Simulation summary

Mg3CdTe4 (P-43m) was studied in r2SCAN+rVV10, where its magnetic moment equals 0.00 μB/atom. Rb2Si4O9 (P21/m) was studied in r2SCAN meta-GGA, where its magnetic moment equals 0.00 μB/atom. When NaNbO3 (R3c) is measured, the volume is 11.93 Å³/atom (84 K, diffraction). Within DFT (PBEsol), rhombohedral sodium niobate (R3c) is found to have a volume of 11.9 Å³/atom. Within r2SCAN meta-GGA, Ga4Hf3Ge2O16 (C2/m) is found to have a density of 7.11 g/cm³, an energy above competing phases of 60 meV/atom and a cohesive energy of 5.93 eV/atom. Within DD-r2SCANH with spin-orbit coupling, KAg2SbS4 (I-42m) is found to have a computed band gap of 1.81 eV. The (01-15) face of SnGeSeS (R3m) was studied in r2SCAN+rVV10, where its surface energy equals 0.36 J/m2. Within r2SCAN with independent particles and HSE06's gap, at long wavelengths, Ca2AgO3 (Aem2) is found to have a long-wave birefringence by independent particles of 1.856 and a long-wave refractive index by independent particles of 3.01. calcite-type scandium borate was studied in DD-RSH-CAM, where its computed excess of the least direct gap over the band gap by DD-RSH-CAM equals 0.04 eV. The (1 1 2) face of AgCdAuGeTe4 (I-4) was studied in r2SCAN meta-GGA, where its surface energy equals 0.31 J/m2. TiTa3 (R3m) was studied in r2SCAN meta-GGA, where its density equals 13.77 g/cm³, its energy above competing phases equals 42 meV/atom, its cohesive energy equals 7.10 eV/atom and its states at Fermi level equals 1.25 per eV per atom. The (1 1 1) face of Tl2AgAuGe2Te6 (C2/c) was studied in r2SCAN meta-GGA, where its surface energy equals 0.22 J/m2. Within DFT (PBEsol), Sc2CF (R-3m) is found to have a magnetic moment of 0.00 μB/atom. Within r2SCAN's bands fitted to HSE06's (with spin-orbit coupling), CaCd2Sb2 (P-3m1) (temperature: 600, bands: hse06, carriers: holes, doping: 19) is found to have a band gap of the bands used, in HSE06 with spin-orbit coupling of 0.56 eV. Within r2SCAN+rVV10, the (21-30) surface of Cu3Sn2Sb (P63/mmc) is found to have a surface energy of 0.95 J/m2. monoclinic sodium nickel oxide (temperature: 300) was studied in r2SCAN+U, where its share of the heat-carrying phonons' scattering that is by four-phonon collisions at 300 K by the Boltzmann equation in r2SCAN+U equals 8.1 % and its free path beyond which half of the heat is carried at 300 K by the Boltzmann equation in r2SCAN+U equals 18.6 nm. The (100) surface of LiRu7N (Cmc21) was studied in r2SCAN meta-GGA, where its surface energy equals 1.07 J/m2. Within r2SCAN meta-GGA, InTaO3 (Fd-3m) is found to have an energy above competing phases of 56 meV/atom and a states at Fermi level of 0.05 per eV per atom. Within r2SCAN meta-GGA, WMo3Re4 (C2) is found to have a formation energy of 0.03 eV/atom. Ba5C24F8 (P-3) was studied in r2SCAN meta-GGA, where its volume equals 13.4 Å³/atom. KAuS (Pnma) was studied in G0W0 with the Bethe-Salpeter equation (from r2SCAN), where its energy of the lowest direct exciton by G0W0 and the Bethe-Salpeter equation equals 3.24 eV and its computed binding energy of the exciton that the optical gap counts equals 0.61 eV. Within r2SCAN meta-GGA, WMoSi (P-62m) is found to have a formation energy of -0.14 eV/atom. Within r2SCAN+rVV10, Tl2PdAs4Se8 (C2/c) is found to have a magnetic moment of 0.00 μB/atom. SrBe2B (Cmmm) was studied in r2SCAN+rVV10, where its volume equals 16.1 Å³/atom. Experiment gives FeO(OH) (Pnma) a density of 4.2 g/cm³ (α, goethite). goethite (FeO(OH)) (Pnma) was studied in r2SCAN+rVV10, where its density equals 4.32 g/cm³, its energy above competing phases equals 0 meV/atom and its cohesive energy equals 4.72 eV/atom.